Simulation summary

TaNbS2Se2 (#156) | optB88-vdW (remark: doubtful) | D(E) averaged from about 0.4 eV below to about 0.4 eV above EF 0.669 states/eV per atom
Ga2AlN3 (#186), neutral missing Al atom, 48-atom cell | r²SCAN | calculated maximum gap around the Fermi energy 0.930 eV | calculated energy gap between occupied and unoccupied states 0.514 eV [observed: Ga2AlN3 (alloy, P63mc): band gap = 4.09 eV (film, photoluminescence peak)]
TiWN2 (P-6m2), (11-20) surface, 4.3 Å film | MACE-MPA-0 (machine-learned potential) | γ_surf 2.16 J m-2
In4Al3GaSe4Te4, ultrathin sheet | GGA-PBE | E_f -0.44 eV/atom
MgZnO2 (Cm), neutral Zn vacancy, under +3% of biaxial strain in the (11-20) plane, 32-atom cell, from the pure elements | GGA-PBEsol | formation energy 5.69 eV
CdHg2STe2 (#156), (11-20) surface plane, 4.5 Å film | GGA-PBE | mean nearest-neighbour (NN) spacing 2.646 Å | separation of the film's two opposite outermost atomic planes 3.063 Å | closest atom–atom distance 2.481 Å
C54-TiSi2, (010) surface plane, 4.1 Å film | PW91 | D(E) averaged from about 0.2 eV below to about 0.2 eV above EF 0.762 states/eV per atom
MgZnS2 (R3m), (11-20) surface, 7.8 Å film | GGA-PBE | electron affinity χ 3.34 eV
SrCaZrTiO6 (I-4) | MACE-MPA-0 (machine-learned potential) (remark: doubtful: the cell and its end members may not have kept one structure) | mixing energy relative to Sr2ZrTiO6 and Ca2ZrTiO6 in the I4/m structure 1.056 meV atom⁻¹
NiSeS (P21/c), (001) surface, 11.4 Å film | GGA-PBEsol | mean nearest-neighbour (NN) spacing 2.271 Å | separation of the film's two opposite outermost atomic planes 10.30 Å | closest atom–atom distance 2.125 Å
Ti3Co3SiGe2 (#174) | revPBE | D(E) averaged from about 0.4 eV below to about 0.4 eV above EF 0.756 states/eV per atom | spin polarization near EF 4.57 % | maximum site-projected spin moment 0.235 μ_B
ordered Ga0.2Al0.8As (#8), (010) surface plane, 4.0 Å film | GGA-PBE | calculated Eg 1.92 eV
GeSe2 (I-42d), (110) surface, 8.6 Å film | GGA-PBE | mean nearest-neighbour (NN) spacing 2.318 Å | separation of the film's two opposite outermost atomic planes 8.743 Å | closest atom–atom distance 2.178 Å
Ti5Al2C3 MAX phase | DFT-LDA | D(E) averaged from about 0.4 eV below to about 0.4 eV above EF 0.351 states/eV per atom
SrB6 (#221), (110) surface plane, 11.8 Å film | PBEsol+D3 (remark: doubtful: it includes the strain energy of another functional's geometry) | γ_surf 3.27 J m-2
Mn2FeSn (#40), (100) surface plane, 4.2 Å film | RPBE (remark: doubtful: it includes the strain energy of another functional's geometry) | γ_surf 1.05 J m-2